{"compound": "InNaO₂", "space_group": "No. 166", "system": "[0001] axis strained uniaxially by -0.5%", "method": "DFT (LDA)", "mean atomic volume [Å3/atom]": 11.9}
{"compound": "rock-salt BaS", "method": "PBE+D3", "mean atomic volume [Å3/atom]": 32.4, "experiment": "volume = 32.58 Å³/atom (diffraction)"}
{"compound": "B2 AuMg", "space_group": "No. 221", "method": "WC", "mean atomic volume [Å3/atom]": 17.5, "experiment": "volume = 17.48 Å³/atom (diffraction)"}
{"compound": "3R-AlCuO₂", "system": "-0.5% isotropic strain within the (0001) plane", "method": "PBEsol+D3", "mean atomic volume [Å3/atom]": 9.7, "experiment": "unstrained AlCuO2 (R-3m): volume = 10.04 Å³/atom (diffraction)"}
{"compound": "face-centered cubic La", "method": "CHGNet 0.3.0 (machine-learned potential)", "mean atomic volume [Å3/atom]": 37.7, "experiment": "volume = 37.13 Å³/atom (diffraction)"}
{"compound": "Sr", "space_group": "Fm-3m", "method": "vdW-DF2", "mean atomic volume [Å3/atom]": 50.3, "experiment": "volume = 56.32 Å³/atom (diffraction)"}
{"compound": "hcp Sc", "space_group": "P63/mmc", "system": "at 4.5 GPa", "method": "SevenNet-0 (machine-learned potential)", "mean atomic volume [Å3/atom]": 22.8, "experiment": "Sc (P63/mmc) at ambient pressure: volume = 25.00 Å³/atom (diffraction)"}
{"compound": "CdHg3S4", "space_group": "P-43m", "method": "DFT (PBEsol)", "mean atomic volume [Å3/atom]": 25.4}